First-principles data

formula	space group	case	method	remark	result	lab value
tetragonal silicon disulfide	I-42d	under uniaxial strain of -1.5% in the [100] direction	PBE	-	energy relative to the unstrained cell 0.509 meV/atom; uniaxial stress, positive in tension -0.474 GPa	-
NbZrVN3	Fmm2	-	MACE-MPA-0 (machine-learned potential)	-	volume 10.9 Å³ per atom	-
VMoS3Se	-	atomically thin sheet	PBEsol	-	density of states within about 0.2 eV of the Fermi level 0.599 states/eV per atom	-
Li2MnO2F	Cc	(001) in-plane biaxial strain of +2%, no out-of-plane cell relaxation	CHGNet 0.3.0 (machine-learned potential)	-	energy relative to the unstrained cell 3.543 meV/atom; mean in-plane stress, positive in tension 2.918 GPa	-
CoCu	Cmmm	-	PBE	-	volume 11.5 Å³ per atom	-
gallium oxide	Cc	-	PET-MAD-S 1.6 (machine-learned potential)	-	volume 13.3 Å³ per atom	Ga2O3 (C2/m): volume 10.44 Å³/atom (273 K, diffraction)
InGaS2	-	atomically thin sheet, in-plane εxx = εyy = -1.5%	PW91	doubtful	ionization potential 6.56 eV	-
Pb2SnTiO6	Amm2	-	PBEsol	-	mean electron effective mass 0.36 electron masses	-
YSc2InN4	P4mm	-	PBE	-	bulk modulus 167 GPa	-
hexagonal Co2Ge	P63/mmc	at 20 GPa	WC	-	density of states within about 0.2 eV of the Fermi level 0.931 states/eV per atom	-
ZrMoO5	Pm	-	LDA	-	volume 13.1 Å³ per atom	-
VMo2N3	P-3m1	-	revPBE	doubtful: it includes the strain energy of another functional's geometry	energy relative to the P-6m2 order -11.56 meV/atom	-
Ru9Pt	P-6m2	at 4.5 GPa	r2SCAN	-	density of states within about 0.2 eV of the Fermi level 0.829 states/eV per atom	-
InS	-	sheet	PBEsol	-	calculated smallest direct gap 2.267 eV	-
SiGe	R-3m	-	LDA	-	hole mass (harmonic mean over directions) 0.148 m_e	-
Ag2CuSn	P21/m	-	PET-MAD-S 1.6 (machine-learned potential)	-	volume 17.3 Å³ per atom	-
Mg7V	Fm-3m	-	MACE-MPA-0 (machine-learned potential)	not the ground state	shear modulus (Hill average) 19.84 GPa; Young's modulus (Hill average) 51.27 GPa; elastic constant C11 52.02 GPa; elastic constant C12 35.65 GPa; elastic constant C44 35.37 GPa; Poisson's ratio (Hill average) 0.292	-
VFeSb	F-43m	-	PBE	-	lowest optical phonon at the zone centre (negative if imaginary) 210.8 cm⁻¹	-
SnPbSi2O8	Pmmm	-	r2SCAN+rVV10	doubtful: it includes the strain energy of another functional's geometry	formation energy -2.07 eV per atom	-
Hf3Si3N8	R-3m	-	PBEsol	-	formation energy -1.20 eV per atom	-
lead zirconate	P4mm	-	PBE	-	volume 15.0 Å³ per atom	PbZrO3 (Pbam): volume 14.25 Å³/atom (300 K, diffraction)
InGaN2	P4/mmm	pressure: 20 GPa	PBEsol	-	lattice constant a 3.077 Å; lattice constant c 4.344 Å; density 8.584 g/cm³; mean distance to the nearest neighbour 2.172 Å; shortest distance from N to its first shell of neighbours 2.172 Å; longest distance from N to its first shell of neighbours 2.175 Å	-
FeCo7	P-6m2	biaxial ε∥ = +0.8%, (0001) plane	SevenNet-l3i5 (machine-learned potential)	-	energy relative to the unstrained cell 1.185 meV/atom; mean in-plane stress, positive in tension 2.235 GPa	-
rutile tin dioxide	-	(110) in-plane biaxial strain of +2%, no out-of-plane cell relaxation	PBEsol	without LO-TO splitting	highest zone-center phonon frequency 696 cm⁻¹	unstrained SnO2 (rutile, P42/mnm): highest zone-centre phonon 777 cm⁻¹ (single crystal, B2g mode)